GW (G₀W₀@PBE) gives O5SnW in No. 6 a calculated Eg^dir of 2.218 eV.
PBE predicts that N4Si2Zr in No. 6 (-3.6% [010] uniaxial strain, lateral dimensions fixed) has a calculated Eg^dir of 1.971 eV.
SCAN predicts that SSeW in No. 160 (+1.5% equibiaxial strain in (0001)) has a calculated Eg^dir of 1.666 eV. In experiments on SSeW (alloy, P63/mmc), the optical gap is 1.77 eV (1 layer, micro-photoluminescence peak).
HSE06 gives cubic perovskite barium zirconium oxide a calculated Eg^dir of 4.879 eV. Experiment gives it a smallest direct gap of 4.86 eV (cubic perovskite, UV-visible transmittance).
HSE06 predicts that Ba2TiSnO6 in P4/mmm has a calculated Eg^dir of 4.426 eV.
HSE06@PBE predicts that In2GeSiO7 in Cm (+3% biaxial strain in the (001) plane, other dimensions held) has a calculated Eg^dir of 3.708 eV.
PBE gives Pb2ZrTiO6 in P4mm (-3% uniaxial strain along [110]) a calculated Eg^dir of 2.852 eV.
PBE gives C2GeSi in No. 160 (ε_biax = +1% in the (11-20) plane, all other strains zero) a calculated Eg^dir of 2.657 eV.